Calculated properties

Cd4ZnSe5 (I-4m2, No. 119) (uniaxially strained by +0.8% along [001]) was studied in r2SCAN, where its calculated minimum vertical band gap equals 1.088 eV.

Within GFN1-xTB (tight binding), SnGe5Si2 (R3m, No. 160) is found to have a N(E) within ~0.2 eV of E_F of 0.062 states/eV per atom.

CuCo2S4 (Fd-3m, No. 227) (under biaxial strain of -0.8% in the (001) plane) was studied in PBEsol, where its N(E) within ~0.4 eV of E_F equals 0.502 states/eV per atom.

MnRuAs (P-62m, No. 189) (under biaxial strain of -1.5% in the (0001) plane) was studied in SevenNet-l3i5 (machine-learned potential), where its mean atomic volume equals 14.7 A^3/atom. As measured, unstrained MnRuAs (P-62m) has a volume of 14.76 Å³/atom (diffraction).

Within MACE-MPA-0+D3(BJ) (machine-learned potential), inverse perovskite LiBaF3 (applied [110]–[001] shear of +1.5%) (remark: without LO-TO splitting) is found to have a highest optical phonon frequency at Γ of 381 1/cm.

CoCO3 (R-3c) was studied in optB88-vdW, where its largest on-site spin moment equals 2.556 Bohr magnetons.

RbBe2BO3F2 (R32) was studied in PBEsol (remark: doubtful), where its hole eff. mass (directional harmonic avg.) equals 2.502 m₀.

Ti3InN (Pm-3m, No. 221) (uniaxially strained by +0.75% along [110]) was studied in PBEsol (remark: without LO-TO splitting), where its highest optical phonon frequency at Γ equals 613 1/cm.

Within PBE+D3(BJ), NbW3S7Se (Pm) is found to have a shortest W–neighbor distance in the first coordination shell of 2.404 Å and a largest W–ligand distance in the first coordination shell of 2.539 Å.

Within PBE, GeSi2N4 (Cc) (-3% biaxial strain in the (001) plane) is found to have a length of lattice vector a of 6.380 Å, a unit cell dimension b of 9.111 Å, a c-axis lattice parameter of 5.731 Å, a calculated density of 4.426 g/cc, a mean NN distance of 1.739 Å and a shortest Ge–neighbor distance in the first coordination shell of 1.809 Å.

Within LDA, PtCo5Si3 (Amm2, No. 38) is found to have a N(E) within ~0.2 eV of E_F of 1.106 states/eV per atom, a spin polarisation in the vicinity of the Fermi level of -43.72 % and a largest on-site spin moment of 0.832 Bohr magnetons.

Within PBE, In4NP2As (R3m, No. 160) (remark: without LO-TO splitting) is found to have a highest optical phonon frequency at Γ of 468 1/cm.

Within PET-MAD-S 1.6 (machine-learned potential), BeTe (Fm-3m, No. 225) is found to have a mean atomic volume of 19.4 A^3/atom.

Within PBEsol, TiSi2 (Fm-3m, No. 225) is found to have a mean atomic volume of 16.9 A^3/atom. As measured, TiSi2 (Fddd) has a volume of 14.14 Å³/atom (diffraction).

Within PBE, BaSrRu2O6 (Imm2, No. 44) (under biaxial strain of +0.5% in the (001) plane) is found to have a length of lattice vector a of 5.691 Å, a unit cell dimension b of 8.037 Å, a c-axis lattice parameter of 5.680 Å, a calculated density of 6.687 g/cc, a mean NN distance of 2.135 Å and a shortest Ba–neighbor distance in the first coordination shell of 2.652 Å.

Within vdW-DF-cx, Pb4As2S5Te2 (R-3m, No. 166) (remark: doubtful: it includes the strain energy of another functional's geometry) is found to have a heat of formation of -0.42 eV/atom.